Calculated properties

| crystal | symmetry | system | theory | remark | result | lab value |
|---|---|---|---|---|---|---|
| fcc Cs | - | - | BLYP | - | volume 125.1 A^3/atom | Cs (Im-3m): volume 111.66 Å³/atom (78 K, diffraction) |
| gillespite (BaFeSi4O10) | - | - | B3LYP | in its own antiferromagnetic order | magnetization M 0.00 μ_B/atom | - |
| monoclinic MoO2 | P2_1/c, no. 14 | - | vdW-DF2 | - | cell parameter a 5.675 angstrom; unit-cell parameter b 4.964 angstrom; c 5.766 angstrom; lattice parameter β 119.58 deg | a = 5.61, b = 4.85, c = 5.62 Å (monoclinic MoO2, powder, P21/c setting, XRD Rietveld refinement, on the paper's own axes) |
| Rb(H2SeO3)(HSeO3) | P2_12_12_1, no. 19 | geometry optimized with r2SCAN | TASK | - | calculated band gap 5.26 eV | optical gap 4.84 eV (single crystal, 293 K, optical absorption edge) |
| Cs2ZnGe3S8 | P2_1/c, no. 14 | - | HSEsol | it relaxed far from the starting structure | ΔE_f -0.83 eV atom⁻¹ | - |
| K3GdF6 | P2_1/c, no. 14 | - | PBEsol | without LO-TO splitting | highest Γ-point phonon frequency 453 cm^-1 | - |
| EuSe2 | I4/mcm, no. 140 | - | r2SCAN | - | cell parameter a 6.372 angstrom; c 7.645 angstrom | a = 6.396, c = 7.859 Å (tetragonal, single crystal, 273 K, single-crystal X-ray diffraction) |
| half-Heusler ErPdBi | - | - | revPBE+D3 | - | B_0 92 GPa | - |
| cubic ZnTe | - | based on the r²SCAN-rVV10 crystal structure | RPA | - | B_0 54 GPa | bulk modulus 51 GPa (cubic ZnS type, mean cation polyhedral modulus, equals crystal's by symmetry) |
| post-perovskite CaIrO3 | - | - | revTPSS | - | ΔE_f -1.68 eV atom⁻¹ | - |
| chalcostibite CuSbS2 | Pnma, no. 62 | - | PBEsol | - | cell parameter a 6.015 angstrom; unit-cell parameter b 3.767 angstrom; c 14.151 angstrom | a = 6.018, b = 3.796, c = 14.495 Å (diffraction, on the paper's own axes) |
| Hg3AsS4Br | P6_3mc, no. 186 | geometry optimized with r2SCAN | evGW0 | - | calculated band gap 2.78 eV | optical gap 2.43 eV (taken as an indirect gap, at room temperature, from a Tauc plot of absorption, on a single crystal) |
| jacobsite (MnFe2O4) | - | - | B3LYP | - | cell parameter a 8.569 angstrom | a = 8.5 Å |
| sursassite Mn2Al3Si3O11(OH)3 | - | - | HSEsol | - | calculated band gap 5.08 eV | - |
| CdMoTeO6 | P-42_1m, no. 113 | - | rev-vdW-DF2 | - | volume 14.2 A^3/atom | volume 14.07 Å³/atom (293 K, diffraction) |
| zinc-blende AlP | F-43m | on the r2SCAN structure | r²SCAN with independent particles and HSE06's gap, at long wavelengths | - | refractive index n 2.71; refractive index anisotropy (Δn) 0.000 | refractive index 3 (zincblende, at 500 nm) |
| Cs3Bi2Br9 | P-3m1, no. 164 | based on the r²SCAN-rVV10 crystal structure | B3LYP | - | calculated smallest valence-to-conduction band separation at the same k-point 3.56 eV | optical gap 2.84 eV (spectroscopic ellipsometry) |
| zinc-blende InP | F-43m | - | vdW-DF-cx | - | cell parameter a 5.894 angstrom | a = 5.869 Å (zincblende, table headed low temperature) |
| Pb | Fm-3m | - | B3LYP | - | volume 33.1 A^3/atom | volume 30.32 Å³/atom (diffraction) |
| beta-GaS | - | - | OFR2 | - | calculated smallest valence-to-conduction band separation at the same k-point 2.08 eV | smallest direct gap 2.92 eV (modulated reflectance at room temperature) |
| PbCl2-type SnCl2 | - | - | r²SCAN+rVV10 | - | ΔE_f -1.22 eV atom⁻¹ | formation enthalpy -325.1 kJ/mol (298 K, tabulated standard enthalpy of formation) |
| Bi2Mo2O9 | P2_1/c, no. 14 | - | r²SCAN+D3 | D3 may have made this false | ε_∞ 5.04 | - |
| ZrSiO4 | I41/amd | on the r2SCAN+D4 structure | r2SCAN | of the electrons alone, at long wavelengths | refractive index n 1.97; refractive index anisotropy (Δn) 0.0508 | refractive index 1.926 (zircon, at 589 nm, natural mineral), size of the birefringence 0.055 (zircon, single crystal, visible) |
| Hf2Au | I4/mmm, no. 139 | - | PBE | - | ΔE_f -0.44 eV atom⁻¹ | - |
| Y3Fe5O12 | Ia-3d | - | PBE | - | cell parameter a 12.414 angstrom | a = 12.376 Å |
| antifluorite Li2S | - | - | B3LYP | - | ΔE_f -1.60 eV atom⁻¹ | formation enthalpy -1.525 eV/atom (298 K) |
| LaV2Al20 | Fd-3m | - | RPBE | - | volume 17.2 A^3/atom | volume 16.99 Å³/atom (293 K, diffraction) |
| KV2O4(IO3)3 | Ima2, no. 46 | - | PBE | - | ΔE_f -1.19 eV atom⁻¹ | - |
| rock-salt LiBr | - | - | revPBE | - | shear modulus (isotropic average) 13.4 GPa; isotropic Young's modulus 33.5 GPa; isotropic Poisson ratio ν 0.248; C11 33.8 GPa; C12 16.3 GPa; C13 16.3 GPa | shear modulus 15.06 GPa (rock salt, 295 K, Hill average of single-crystal elastic constants, ultrasonic pulse), Young's modulus 37.67 GPa (NaCl structure, polycrystal, 298 K, Voigt-Reuss-Hill average of single-crystal constants, from single-crystal elastic constants), Poisson's ratio 0.256 (298 K, isotropic value quoted from compiled elastic data), C11 39.4 GPa (300 K), C12 18.8 GPa (single crystal, 298 K) |
| SrCrO4 | P21/c | - | r²SCAN+D3 | - | ΔE_f -2.58 eV atom⁻¹ | formation enthalpy -1435 kJ/mol (monoclinic) |
| A15 Nb3Pb | Pm-3n | on the r2SCAN structure | RPA | - | cohesive energy (E_c) 5.97 eV atom⁻¹ | - |
| CaTi2O4-type MgCr2O4 | - | - | MS2 | - | ΔE_f -2.45 eV atom⁻¹ | MgCr2O4 (Fd-3m): formation enthalpy -426.3 kcal/mol, or -2.641 eV/atom (298 K) |